formula & symmetry & system & measured & theory & remark & result \\
\hline
La$_2$In$_3$Sn$_2$Pb intermetallic & #47 & - & - & GGA-PBE & - & volumetric mass density 7.898 g cm⁻³; average nearest-neighbor distance 3.368 Å; a 4.823 Å; cell parameter along the b axis 4.895 Å; lattice parameter c 9.500 Å; average nearest-neighbor distance at the 12-coordinate La site 3.411 Å \\
NbWMo$_2$S$_8$ (niobium tungsten molybdenum sulfide) & #187 & - & - & rVV10 & - & volumetric mass density 5.309 g cm⁻³; average nearest-neighbor distance 2.453 Å; a 3.254 Å; lattice parameter c 24.74 Å; average nearest-neighbor distance at the 3-coordinate S site 2.453 Å \\
Lu$_2$VCrO$_6$ (lutetium vanadium chromium oxide) & #123 & - & - & GGA-PBE & - & volumetric mass density 8.309 g cm⁻³; average nearest-neighbor distance 2.043 Å; a 3.780 Å; lattice parameter c 7.678 Å; average nearest-neighbor distance at the 12-coordinate Lu site 2.687 Å \\
GeSe2 & Ibam & - & GeSe2 (amorphous): density = 4.22 g/cm³ & r2SCAN+D3(BJ) & - & volumetric mass density 4.386 g cm⁻³; average nearest-neighbor distance 2.370 Å; a 6.210 Å; cell parameter along the b axis 9.172 Å; lattice parameter c 6.132 Å; average nearest-neighbor distance at the 4-coordinate Ge site 2.370 Å \\
ordered Ge$_{0.125}$Si$_{0.875}$C & #156 & - & - & GGA-PBE & - & volumetric mass density 3.543 g cm⁻³; average nearest-neighbor distance 1.901 Å; a 3.114 Å; lattice parameter c 20.39 Å; average nearest-neighbor distance at the 4-coordinate Ge site 1.953 Å \\
SnSSe & C2 & C2 order & - & r²SCAN & - & volumetric mass density 4.132 g cm⁻³; average nearest-neighbor distance 2.457 Å; a 8.508 Å; cell parameter along the b axis 10.21 Å; lattice parameter c 8.503 Å; lattice angle β of the conventional cell 90.03 degrees \\
HfSeTe & #164 & - & - & PBE+D3(BJ) & - & volumetric mass density 8.010 g cm⁻³; average nearest-neighbor distance 2.748 Å; a 3.739 Å; lattice parameter c 13.19 Å; average nearest-neighbor distance at the 6-coordinate Hf site 2.787 Å \\
LiCuBi intermetallic & #216 & - & - & GGA-PBEsol & - & volumetric mass density 7.552 g cm⁻³; average nearest-neighbor distance 2.712 Å; a 6.264 Å; average nearest-neighbor distance at the 4-coordinate Cu site 2.712 Å \\
AlB3Sb4 & P-43m & - & - & r²SCAN & - & volumetric mass density 5.452 g cm⁻³; average nearest-neighbor distance 2.361 Å; a 5.501 Å; average nearest-neighbor distance at the 4-coordinate Sb site 2.385 Å \\
InGaP2 & Fdd2 & - & - & GGA-PBEsol & - & volumetric mass density 4.535 g cm⁻³; average nearest-neighbor distance 2.406 Å \\
AlP (aluminum phosphide) & #194 & - & AlP (cubic, F-43m): density = 2.4 g/cm³ (300 K) & GGA-PBE & - & volumetric mass density 2.414 g cm⁻³; average nearest-neighbor distance 2.361 Å; a 4.090 Å; lattice parameter c 5.503 Å; minimum nearest-neighbour distance for Al 2.361 Å \\
FeNi & R-3m & - & FeNi (tetrataenite, P4/mmm): density = 8.28 g/cm³ & GGA-PBE & - & volumetric mass density 8.347 g cm⁻³; average nearest-neighbor distance 2.523 Å; a 2.523 Å; lattice parameter c 12.40 Å; average nearest-neighbor distance at the 12-coordinate Ni site 2.526 Å \\
diaspore-type HScO$_2$ & - & - & HScO2 (orthorhombic, Cmcm): density = 3020 kg/m³ & GGA-PBE & - & volumetric mass density 3.206 g cm⁻³; average nearest-neighbor distance 1.464 Å; a 10.37 Å; cell parameter along the b axis 3.234 Å; lattice parameter c 4.819 Å; average nearest-neighbor distance at the 6-coordinate Sc site 2.142 Å \\
PtGaAl intermetallic & #166 & - & - & GGA-PBEsol & - & volumetric mass density 9.360 g cm⁻³; average nearest-neighbor distance 2.544 Å; a 4.183 Å; lattice parameter c 20.49 Å; average nearest-neighbor distance at the 8-coordinate Pt site 2.562 Å \\
Hf$_4$S$_6$TeSe & #6 & - & - & PBE+D3(BJ) & - & volumetric mass density 6.548 g cm⁻³; average nearest-neighbor distance 2.571 Å; a 6.329 Å; cell parameter along the b axis 3.651 Å; lattice parameter c 12.22 Å; lattice angle β of the conventional cell 91.44 degrees \\
SbAl$_2$PAs$_2$ & #8 & - & - & GGA-PBE & - & volumetric mass density 3.931 g cm⁻³; average nearest-neighbor distance 2.439 Å; a 6.796 Å; cell parameter along the b axis 12.23 Å; lattice parameter c 4.089 Å; lattice angle β of the conventional cell 117.6 degrees \\
fluorite-type SnO$_2$ & #225 & - & SnO2 (cassiterite, P42/mnm): density = 6.95 g/cm³ (single crystal) & GGA-PBEsol & - & volumetric mass density 7.663 g cm⁻³; average nearest-neighbor distance 2.197 Å; a 5.074 Å; average nearest-neighbor distance at the 8-coordinate Sn site 2.197 Å \\
YSc$_2$As$_3$ (yttrium scandium arsenide) & #123 & - & - & r²SCAN & - & volumetric mass density 5.061 g cm⁻³; average nearest-neighbor distance 2.763 Å; a 3.971 Å; lattice parameter c 16.79 Å; average nearest-neighbor distance at the 6-coordinate As site 2.805 Å \\
KNaSbNbO$_6$ & #216 & biaxial ε$_∥$ = -1.5%, (110) plane & - & GGA-PBE & - & volumetric mass density 4.967 g cm⁻³; average nearest-neighbor distance 2.136 Å; distance from oxygen to the closest atom in its first coordination shell 1.960 Å; largest O–ligand distance in the first coordination shell 1.995 Å; strain along the (110) plane normal 0.982 % \\
Mn$_3$O$_4$ (manganese oxide) & #216 & - & Mn3O4 (hausmannite, I41/amd): density = 4.8 g/cm³ & GGA-PBE & - & volumetric mass density 4.869 g cm⁻³; average nearest-neighbor distance 2.025 Å; a 8.547 Å; mean distance between the Mn site and its first-shell neighbors 2.037 Å \\
W$_4$BSe & #119 & - & - & GGA-PBE & - & volumetric mass density 14.90 g cm⁻³; average nearest-neighbor distance 2.315 Å; a 4.774 Å; lattice parameter c 8.070 Å; average nearest-neighbor distance at the 6-coordinate Se site 2.412 Å \\
Ti2V2CN & I-4m2 & - & - & GGA-PBEsol & - & volumetric mass density 5.279 g cm⁻³; average nearest-neighbor distance 1.978 Å; a 4.081 Å; lattice parameter c 8.449 Å; average nearest-neighbor distance at the 3-coordinate V site 2.018 Å \\
In$_2$GaAlO$_6$ (indium gallium aluminum oxide) & #146 & - & - & GGA-PBEsol & - & volumetric mass density 6.451 g cm⁻³; average nearest-neighbor distance 1.964 Å; a 5.177 Å; lattice parameter c 14.05 Å; average nearest-neighbor distance at the 6-coordinate In site 2.195 Å \\
Hf$_3$SnS$_8$ (hafnium tin sulfide) & #115 & - & - & GGA-PBE & - & volumetric mass density 5.963 g cm⁻³; average nearest-neighbor distance 2.519 Å; a 4.375 Å; lattice parameter c 13.25 Å; average nearest-neighbor distance at the 4-coordinate Sn site 2.570 Å \\
PbZnSe$_2$ (lead zinc selenide) & #187 & - & - & rev-vdW-DF2 & - & volumetric mass density 5.724 g cm⁻³; average nearest-neighbor distance 2.601 Å; a 4.062 Å; lattice parameter c 17.48 Å; mean distance between the Se site and its first-shell neighbors 2.632 Å \\
LiCoF4 & I41/amd & - & - & GGA-PBE & - & volumetric mass density 3.048 g cm⁻³; average nearest-neighbor distance 1.842 Å; a 6.416 Å; lattice parameter c 7.511 Å; average nearest-neighbor distance at the 4-coordinate Co site 1.827 Å \\
MoRu$_2$ intermetallic & #227 & - & - & GGA-PBE & - & volumetric mass density 11.00 g cm⁻³; average nearest-neighbor distance 2.660 Å; a 7.115 Å; average nearest-neighbor distance at the 16-coordinate Mo site 2.982 Å \\
CrBr$_2$ (chromium bromide) & #12 & - & density = 4.236 g/cm³ (monoclinic, 298 K), a = 7.099 Å (monoclinic ribbon-chain layered, distorted CdI2-type, single crystal, 100 K, single-crystal XRD, on the paper's own axes) & PBE+D3(BJ) & not the ground state & volumetric mass density 4.499 g cm⁻³; average nearest-neighbor distance 2.528 Å; a 7.047 Å; cell parameter along the b axis 3.621 Å; lattice parameter c 6.149 Å; lattice angle β of the conventional cell 94.77 degrees \\
K$_2$O$_6$IBr & #8 & - & - & GGA-PBEsol & - & volumetric mass density 3.751 g cm⁻³; a 6.343 Å; cell parameter along the b axis 6.047 Å; lattice parameter c 8.815 Å; lattice angle β of the conventional cell 93.92 degrees; average nearest-neighbor distance at the 12-coordinate K site 3.143 Å \\
InGaSe$_3$ (indium gallium selenide) & #194 & - & - & r²SCAN & - & volumetric mass density 5.618 g cm⁻³; average nearest-neighbor distance 2.597 Å; a 4.187 Å; lattice parameter c 16.41 Å; mean distance between the Se site and its first-shell neighbors 2.677 Å \\
ordered In$_{0.75}$Ga$_{0.25}$N & #8 & - & - & GGA-PBEsol & - & volumetric mass density 6.782 g cm⁻³; average nearest-neighbor distance 2.049 Å; a 11.41 Å; cell parameter along the b axis 3.430 Å; lattice parameter c 5.971 Å; lattice angle β of the conventional cell 99.89 degrees \\
ZrHf$_2$Nb$_2$N$_5$ (zirconium hafnium niobium nitride) & #160 & - & - & GGA-PBE & - & volumetric mass density 10.26 g cm⁻³; average nearest-neighbor distance 2.236 Å; a 3.180 Å; lattice parameter c 39.02 Å; average nearest-neighbor distance at the 6-coordinate Hf site 2.251 Å \\